Simulation summary

Calculations on Sr3Fe2RuO9 (P4/mmm) with r2SCAN meta-GGA yield a largest atomic magnetic moment of 3.30 μ_B, a magnetisation μ0M of 0.72 T, a magnitude of the spin polarization at the Fermi level of 22 % and a FM stabilisation energy against the most favourable competing order of 13 meV per magnetic atom.
Calculations on CsSnBr2F (Cm) with HSE06 hybrid DFT yield an E_f of -1.7 eV/atom.
Calculations on CoLiNaS2 (P3m1, no. 156) with r2SCAN+rVV10 yield a mean atomic volume of 17 Å³ per atom.
Calculations on CoFeSi (Pnma, no. 62) with DFT (PBE) yield a ρ of 7.20 g/cm³, an E_compound − E_competing phases of 71 meV per atom, an atomization energy per atom of 5.20 eV/atom and a DOS(EF) of 1.04 per eV per atom.
With r2SCAN meta-GGA, we obtain for Cr2Mn3O8 (P-1, no. 2) a ρ of 4.72 g/cm³, an atomization energy per atom of 5.13 eV/atom and a DOS(EF) of 0.231 per eV per atom.
With r2SCAN meta-GGA, we obtain for F3Na3Ni2O8S2 (Fmm2, no. 42) a largest atomic magnetic moment of 1.67 μ_B, a magnetisation μ0M of 0.00 T and a FM stabilisation energy against the most favourable competing order of -34 meV per magnetic atom.
Calculations on AsSb (Imm2, no. 44) with r2SCAN+rVV10 yield a net magnetization of 0.0 Bohr magnetons per atom.
Calculations on O3SiSr (Pna2_1, no. 33) with r2SCAN meta-GGA yield a mean atomic volume of 14 Å³ per atom. When O3SiSr (C2/c) is measured, the volume is 14.92 Å³/atom (293 K, diffraction).
With HSEsol, we obtain for AsRb (P3_121, no. 152) a calculated E_gap of 1.8 eV.
Calculations on CNa4O4 (I-42m, no. 121) with DFT (PBE) yield a ρ of 2.08 g/cm³, an E_compound − E_competing phases of 155 meV per atom and an atomization energy per atom of 4.15 eV/atom.
With r2SCAN meta-GGA, we obtain for WMo(PO4)2 (Cm) a ρ of 5.89 g/cm³, an E_compound − E_competing phases of 143 meV per atom and an atomization energy per atom of 5.64 eV/atom.
Calculations on MoNa4O4 (C2/m, no. 12) with r2SCAN meta-GGA yield an E_f of -1.8 eV/atom.
Calculations on RbLuHf2O6 (P-3m1) with r2SCAN+rVV10 yield a ρ of 9.02 g/cm³, an E_compound − E_competing phases of 110 meV per atom and an atomization energy per atom of 7.05 eV/atom.
With r2SCAN with independent particles and HSE06's gap, we obtain for Ag2Cl5Pd (P-1, no. 2) (gap: HSE06, wavelength: 589, thickness: 500) a high-frequency dielectric constant ε∞ in the independent-particle approximation of 17.36.
Calculations on Zr5Pb3Te (P63/mcm) with r2SCAN meta-GGA yield a mean atomic volume of 23 Å³ per atom.
Calculations on AuCl6LuNa2 (P2_1/c, no. 14) with r2SCAN meta-GGA yield an E_f of -1.9 eV/atom.
Calculations on Cs2Pt3S4 (Fmmm, no. 69) with HSE06 hybrid DFT yield a net magnetization of 0.0 Bohr magnetons per atom.
Calculations on BIr2 (Fm-3m, no. 225) with r2SCAN meta-GGA yield a net magnetization of 0.0 Bohr magnetons per atom.
With PBE force theorem, Monte Carlo, we obtain for Co6P (P4/mmm, no. 123) (transition: Curie) a magnetic ordering temperature TC (force theorem) of 805 K.
Calculations on Ac3Bi2Sb (I4/mmm, no. 139) with r2SCAN meta-GGA yield a net magnetization of 0.0 Bohr magnetons per atom.
Calculations on NaN3 (C2/m) with r2SCAN meta-GGA yield a mean atomic volume of 14 Å³ per atom.
With r2SCAN meta-GGA, we obtain for BaCuS2ScTe (Cmcm, no. 63) a net magnetization of 0.0 Bohr magnetons per atom.
With r2SCAN+U, we obtain for ClNi2O4P (I4_1/amd, no. 141) a net magnetization of 0.0 Bohr magnetons per atom.
Calculations on CsI5Tl4 (P4/mmm, no. 123) with a fit to the RPA's screening (on r2SCAN's bands) yield a screening wavenumber of 1.15 Å⁻¹.